DFT results

We ran GGA-PBE on NbMo (space group Cmmm) and found that its V/N is 16.8 Å³ per atom.
We ran GGA-PBE on SiPb (space group I-4m2) and found that its V/N is 24.7 Å³ per atom.
We ran GGA-PBEsol on TiSiO₄ (space group C2) (remark: doubtful) and found that its CBM effective mass is 6.15 m0.
We ran GGA-PBE on Ca2CdGe (space group Fmmm) (-1% uniaxial strain along [001]) and found that its first-shell Ge bond distance (max.) is 3.260 Å and its average transverse strain is 0.237 %.
When 2H-WSe₂ (under biaxial strain of -2% in the (0001) plane) is calculated with GFN1-xTB (tight binding), the V/N is 18.2 Å³ per atom. In experiments on unstrained WSe2 (P63/mmc), the volume is 20.26 Å³/atom (diffraction).
When RuFe5Pt2 (space group Cmmm) is calculated with revPBE (remark: doubtful: it includes the strain energy of another functional's geometry), the enthalpy of formation is -0.04 eV per atom.
When BaSrZr2O6 (space group Pmm2) (-3% uniaxial strain along [100]) is calculated with GGA-PBEsol (remark: doubtful), the harmonic mean of the directional hole effective masses is 1.637 m0.
We ran GGA-PBEsol on InSbNi2O6 (space group R3) (+2% biaxial strain in the (0001) plane, other dimensions held) and found that its average nearest-neighbour interatomic distance is 2.049 Å, its smallest first-neighbour distance of oxygen is 2.023 Å and its first-shell O bond distance (max.) is 2.292 Å.
We ran Stillinger-Weber (force field) on CdZn₂S₃ (space group P3m1) (-3.6% [11̄00] uniaxial strain) and found that its V/N is 21.0 Å³ per atom.
We ran GGA-PBEsol on Sr₂InNbO₆ (space group Fm3̄m) and found that its computed E_gap is 3.73 eV.
When PbZnSe2 (space group R-3m) (-3.6% biaxial strain in the (0001) plane, other dimensions held) is calculated with revPBE+D3(BJ), the energy relative to the unstrained structure is 29.40 meV/atom and the avg. in-plane stress (+ = tension) is -6.087 GPa.
When NbTiIr₄ (space group F4̄3m) is calculated with GGA-PBE, the computed E_gap is 0.00 eV.